Simulation summary

| formula | symmetry | system | functional | remark | result | lab value |
|---|---|---|---|---|---|---|
| Nb3Ti2Si3 | P63/mcm | on the lattice of Zr3Ti2Si3 | DFT-r2SCAN | - | D(E) averaged from about 0.4 eV below to about 0.4 eV above EF 0.900 states/eV per atom | - |
| Ti3Ta2Nb3C4 | P3m1, no. 156 | +3.6% isotropic strain within the (0001) plane | AM05 | - | D(E) averaged from about 0.4 eV below to about 0.4 eV above EF 0.774 states/eV per atom; strain energy Es 48.02 meV/atom; average in-plane stress (tensile positive) 14.94 GPa | - |
| Ti6TaVC4 | Cm, no. 8 | - | DFT-PBEsol | - | D(E) averaged from about 0.4 eV below to about 0.4 eV above EF 0.649 states/eV per atom | - |
| Sn4Si4C5Ge3 | Pm, no. 6 | - | DFT-PBEsol | - | D(E) averaged from about 0.4 eV below to about 0.4 eV above EF 0.156 states/eV per atom | - |
| VNbO4 | Cmmm | no spin | PBE+U | - | D(E) averaged from about 0.4 eV below to about 0.4 eV above EF 0.669 states/eV per atom | - |
| MgCuO2 | P4mm | at 8 GPa | rev-vdW-DF2 | doubtful | D(E) averaged from about 0.4 eV below to about 0.4 eV above EF 0.236 states/eV per atom | - |
| TaSi5C6 | P3m1 | - | AM05 | - | D(E) averaged from about 0.4 eV below to about 0.4 eV above EF 0.185 states/eV per atom | - |
| ordered W0.5Mo0.5N | Pnnm, no. 58 | - | DFT (LDA) | doubtful: the cells may differ in a second way, such as a distortion that only some of them made, so their differences needn't come from the stated change | D(E) averaged from about 0.4 eV below to about 0.4 eV above EF 0.430 states/eV per atom; total-energy difference E − E(ordered Cm) 5.242 meV/atom | - |
| WMo2N3 | C2/m, no. 12 | under uniaxial strain of +2.4% in the [001] direction | DFT-r2SCAN | - | D(E) averaged from about 0.4 eV below to about 0.4 eV above EF 0.458 states/eV per atom | - |
| RuIr2NiSi8 | Cm, no. 8 | in the RuCo2NiSi8 lattice | WC | - | D(E) averaged from about 0.4 eV below to about 0.4 eV above EF 0.321 states/eV per atom | - |
| Au3InBi4 | P-3m1, no. 164 | - | DFT-PBE | - | D(E) averaged from about 0.4 eV below to about 0.4 eV above EF 0.425 states/eV per atom | - |
| ordered Ge0.8125Sn0.1875 | Cm, no. 8 | - | LAK | - | D(E) averaged from about 0.4 eV below to about 0.4 eV above EF 0.038 states/eV per atom | - |
| B2NSb | Imm2, no. 44 | - | rev-vdW-DF2 | - | D(E) averaged from about 0.4 eV below to about 0.4 eV above EF 0.230 states/eV per atom | - |
| InCuO | Cmme, no. 67 | - | DFT-r2SCAN | doubtful: the average over energy may be far from the value at the Fermi level itself, and can even change the other way | D(E) averaged from about 0.4 eV below to about 0.4 eV above EF 0.138 states/eV per atom | - |
| HfTi3Si8 | C222 | -1% biaxial strain in the (001) plane | DFT (LDA) | - | D(E) averaged from about 0.4 eV below to about 0.4 eV above EF 0.329 states/eV per atom | - |
| HfTiV2Se8 | Cmm2, no. 35 | - | revPBE | - | D(E) averaged from about 0.4 eV below to about 0.4 eV above EF 0.540 states/eV per atom; spin polarisation near the Fermi level 67.06 %; maximum atom-resolved spin moment 1.333 μB | - |
| HfV4C3 | P63/mmc | -2% uniaxial strain along [0001] | DFT-r2SCAN | - | D(E) averaged from about 0.4 eV below to about 0.4 eV above EF 0.677 states/eV per atom; strain energy Es 5.273 meV/atom; uniaxial tensile stress (negative in compression) -7.043 GPa | - |
| TaW2ReS8 | P2/m | - | r²SCAN+D3(BJ) | - | D(E) averaged from about 0.4 eV below to about 0.4 eV above EF 0.486 states/eV per atom | - |
| PdCo | R-3m, no. 166 | - | DFT-PBEsol | not the ground state | D(E) averaged from about 0.4 eV below to about 0.4 eV above EF 1.558 states/eV per atom; maximum atom-resolved spin moment 1.833 μB | Co0.5Pd0.5 (alloy, Fm-3m): ordered moment = 1.97 μB (for Co, magnetic diffuse neutron scattering) |
| SnGeSe4 | P-3m1 | +4.5% shear strain between [0001] and [1-100] | PBE+D3 | - | D(E) averaged from about 0.4 eV below to about 0.4 eV above EF 0.275 states/eV per atom; strain energy Es -0.921 meV/atom; τ_shear -0.031 GPa | - |
| HfZrGe2Se8 | Pmm2, no. 25 | pressure: 7.5 GPa | LAK | - | D(E) averaged from about 0.4 eV below to about 0.4 eV above EF 0.282 states/eV per atom | - |
| HfZrTi2Si8 | Amm2 | -1% biaxial strain in the (001) plane | AM05 | - | D(E) averaged from about 0.4 eV below to about 0.4 eV above EF 0.265 states/eV per atom | - |
| HfZr6CN6 | Cm, no. 8 | +0.75% isotropic strain within the (100) plane | DFT (LDA) | - | D(E) averaged from about 0.4 eV below to about 0.4 eV above EF 0.304 states/eV per atom; strain energy Es 2.292 meV/atom; average in-plane stress (tensile positive) 4.359 GPa | - |
| TiV2NbO8 | Cmm2, no. 35 | under uniaxial strain of -3% in the [001] direction | DFT-PBEsol | - | D(E) averaged from about 0.4 eV below to about 0.4 eV above EF 0.397 states/eV per atom; spin polarisation near the Fermi level 73.54 %; maximum atom-resolved spin moment 1.004 μB; strain energy Es 9.206 meV/atom; uniaxial tensile stress (negative in compression) -9.437 GPa | - |